| Formula | Space group | Theory | Result | experimental value |
|---|---|---|---|---|
| OsInMnO6 | P-421m, tetragonal | the learned potential PET-OMATPES, at its own relaxed structure and not DFT's | volume V after geometry optimisation with a machine-learned force field 10.94 Å³/atom; formation energy from a machine learning potential at its own optimized geometries -1.513 eV/atom; formation energy with respect to competing phases, with relaxations and energies from the same ML interatomic potential 57 meV/atom | - |
| RhBe3N3 | P63/mmc, hexagonal | r²SCAN | mass density 5.25 g/cc; decomposition energy (negative if stable) 296 meV/atom; cohesive energy per atom 5.03 eV/atom | - |
| V5O6 | C2/m, monoclinic | r2SCAN+U | total magnetic moment per atom 0.00 μB/atom | - |
| VCrKF6 | I-4m2, tetragonal | r2SCAN+U | calculated bandgap energy 0.46 eV | - |
| Au4IrHf5 | P4/n, tetragonal | PBE | calculated bandgap energy 0.00 eV | - |
| TlCsBr3 | Fm-3m, cubic | HISS | calculated electronic band gap at the HISS level 0.82 eV; calculated HISS minimum direct gap minus fundamental gap 0.76 eV | - |
| SrCa4La2Hg | P4/mmm | r²SCAN | max. atomic moment 0.37 Bohr magnetons; magnetisation μ_0M 0.09 T; Fermi-level spin polarization magnitude 22 %; FM stabilisation energy against the most favourable competing order 10 meV per magnetic atom | - |
| B1 LaN | - | r²SCAN | shear modulus G 72 GPa; Young's modulus of elasticity 183 GPa | - |
| CrBaHO2 | P4/mmm, tetragonal | r²SCAN | average volume per atom 12.1 Å³/atom | - |
| BeLiP | P4/nmm, tetragonal | PBE | average volume per atom 13.0 Å³/atom | volume 13.15 Å³/atom (diffraction) |
| CI4 | I-42m, tetragonal | r2SCAN+D4 | average volume per atom 38.0 Å³/atom | - |
| Ag2LiSe2 | P-3m1, trigonal | r²SCAN | total magnetic moment per atom 0.00 μB/atom | - |
| SnAuU | P-6m2, hexagonal | r²SCAN | max. atomic moment 2.81 Bohr magnetons; magnetisation μ_0M 0.00 T; Fermi-level spin polarization magnitude 0.0 %; FM stabilisation energy against the most favourable competing order -24 meV per magnetic atom | SnAuU (alloy, P63/mmc): ordered moment 1.1 μB (for U, neutron powder diffraction) |
| CsRbAu2 | Cmcm | PBE | mass density 4.80 g/cc; decomposition energy (negative if stable) 43 meV/atom; cohesive energy per atom 2.15 eV/atom | - |
| Bi2FeCrO6 | R3 | r²SCAN | calculated bandgap energy 1.18 eV | Bi2FeCrO6 (phase not stated): band gap 1.5 eV (solar cell absorber, gap depends on Fe/Cr ordering) |
| CoCuY2O6 | P21/m, monoclinic | r2SCAN+U | total magnetic moment per atom 0.00 μB/atom | - |